First-principles data

Crystal  Space group  System  Theory  Remark  E_vac − E_CBM [eV]  experimental value
tetragonal AgO4I(0 0 1) slab  #88  thickness t = 11.7 Å  r²SCAN  -  6.69  -
molybdenum trioxide-II  #11  2D slab, 1-layer slab  WC  -  6.83  MoO3 (Pnma): electron affinity = 6.4 eV
monoclinic Ga3Te2Se  #8  2D slab, 2 layers thick  r²SCAN+D3(BJ)  doubtful  3.47  -
monoclinic WSSe  #8  2D slab, 3 layers thick  optB88-vdW  doubtful  4.09  -
zinc blende Si0.5Ge0.5(1 1 0) slab  #216  H-passivated thin film, t = 11.8 Å  optB88-vdW  -  3.48  -
wurtzite aluminum arsenide(11-20) slab  -  thickness t = 16.0 Å  PBE  -  3.81  AlAs (F-43m): electron affinity = 3.5 eV (300 K)
HfSn3Se6S2  -  sheet  PBEsol  -  5.83  -
In2AlSe3  -  sheet  PBEsol  -  4.03  -
GeSb2Se2Te2  R3m  sheet, 1 layer  vdW-DF-cx  doubtful  4.94  -
tetragonal In2GaAs3(1 0 0) slab  #119  thickness t = 4.2 Å  HSE03  -  3.66  -
MoW2S3Se3  -  sheet  BLYP  doubtful  4.34  -
SnBiSbTe4  R3m  sheet, 1 layer  optB88-vdW  doubtful  4.57  -
monoclinic ordered WS1.5Se0.5  #8  2D slab, 1-layer slab  optB88-vdW  doubtful  3.65  -
rock-salt RbH  Fm-3m  (110) surface, 12.6 Å film  r²SCAN+rVV10  -  0.55  -
orthorhombic In2NCl  #31  2D slab, 2 layers thick  HSE06@PBE  -  4.49  -
CuPt-ordered In2AsSb  R3m  (11-20) surface, 6.7 Å film  PBEsol  -  4.54  -
rhombohedral ordered InP0.8As0.2(11-20) slab  #160  thickness t = 6.4 Å  PBE  -  4.45  -
t-zirconia(1 0 0) slab  -  thickness t = 5.4 Å  HSE06  -  1.62  ZrO2 (phase not stated): electron affinity = 2.5 eV
monoclinic Bi2Sb4Te9  #12  2D slab, 2 layers thick  r²SCAN+D4  -  4.23  -
wurtzite indium nitride(11-20) slab  -  thickness t = 7.2 Å  B3LYP  -  4.50  InN (P63mc): electron affinity = 5.8 eV (approximate)
Cu2O  Pn-3m  (111) surface, 7.3 Å film  PBEsol  -  4.26  Cu2O (cuprite, Pn-3m): electron affinity = 3.1 eV (300 K, approximate value)
WMoTe4  Pmma  sheet, 1 layer  vdW-DF  -  3.95  -
orthorhombic Ga2AlAs3(1 0 0) slab  #44  thickness t = 10.0 Å  PBE  -  4.23  -
Ag4WO4  I4/mmm  (001) surface, 9.7 Å film  revTPSS  -  3.73  -
KAg2SbTe4  I-42m  (100) surface, 18.3 Å film  RPBE  -  3.83  -
wurtzite MgO  P63mc  (10-10) surface, 11.4 Å film  HSE06@PBE  -  2.23  MgO (Fm-3m): electron affinity = 1.2 eV
orthorhombic ordered Sn0.5Ge0.5S0.5Se0.5(1 1 0) slab  #26  thickness t = 14.6 Å  PBEsol  -  4.10  -
alpha-cristobalite SiO2  P43212  (100) surface, 7.6 Å film  PBE+D3  -  2.02  SiO2 (phase not stated): electron affinity = 0.9 eV
hexagonal molybdenum ditelluride  -  2D slab, 2 layers thick  HSE06@PBE  -  3.54  MoTe2 (P63/mmc): electron affinity = 4.14 eV (film, 5.6 nm, UPS valence edge combined with the Tauc gap)
rhombohedral BiP (bismuth phosphide)  #160  (11-20)-oriented surface, thickness t = 6.1 Å  PBE+D3(BJ)  -  4.03  -
rhombohedral Sb2S3 (antimony trisulfide)  #166  2D slab, 2 layers thick  r²SCAN+D4  -  5.01  -
wurtzite magnesium telluride(11-20) slab  -  thickness t = 11.5 Å  LDA  -  3.61  -